Simulation summary

Experiment gives LaRbS2 (R-3m) a band gap of 3.84 eV (doped, band edge in photoluminescence excitation). DFT-PBEsol gives LaRbS2 in R-3m a theoretical band gap Eg of 2.51 eV.

DFT-PBEsol gives a (10-10)-oriented RhNaRb2Br6 surface in P-3m1 (12.7 Å film) a theoretical band gap Eg of 1.57 eV.

hybrid DFT (HSE06) predicts that a (010)-oriented CuScSrTe3 surface in P21/m (10.5 Å film) has a theoretical band gap Eg of 1.35 eV.

DFT-PBEsol gives Sc2Mg3SiO8 in Cm a theoretical band gap Eg of 3.77 eV.

DFT (r2SCAN) predicts that a (001)-oriented IrPTe surface in P21/c (12.1 Å film) has a theoretical band gap Eg of 0.26 eV.

hybrid DFT (HSE06) gives a (110)-oriented Ca3BaSe4 surface in P4/mmm (6.1 Å film) a theoretical band gap Eg of 3.09 eV.

PBEsol+SOC gives CuMnO2 in I4122 a theoretical band gap Eg of 0.00 eV.

DFT-PBEsol gives WNb2CN2 in P-6m2 a theoretical band gap Eg of 0.00 eV.

hybrid DFT (HSE06) gives a (110)-oriented ZnNi4Sc5 surface in P4/mmm (6.7 Å film) a theoretical band gap Eg of 0.00 eV.

hybrid DFT (HSE06) gives AlGa2Te4 in I-42m a theoretical band gap Eg of 0.00 eV.

SCAN+rVV10 predicts that a sheet of Bi2Sb4STe8 in Cm (1 layer) has a theoretical band gap Eg of 0.68 eV.

hybrid DFT (HSE06) gives Cu3Ag5 in Pmm2 a theoretical band gap Eg of 0.00 eV.